Simulation summary

Experiment gives Sr3BPO3 (P63/mmc) a volume of 19.02 Å³/atom (diffraction). When Sr3BPO3 [P63/mmc] is calculated with DFT (PBEsol), the mean atomic volume is 18.6 Å^3/atom.
We ran DFT (PBE) on InPd [P-6m2] and found that its mean atomic volume is 18.8 Å^3/atom.
In the lab, unstrained Pb4AgO4Cl (P4/n) shows a volume of 21.02 Å³/atom (diffraction). We ran rev-vdW-DF2 on Pb4AgO4Cl [P4/n] (under biaxial strain of -2.25% in the (001) plane) and found that its mean atomic volume is 20.7 Å^3/atom.
When Ge3Si [C2/m] (under biaxial strain of -1.6% in the (100) plane) is calculated with PET-OMAD-S (machine-learned potential), the mean atomic volume is 21.5 Å^3/atom.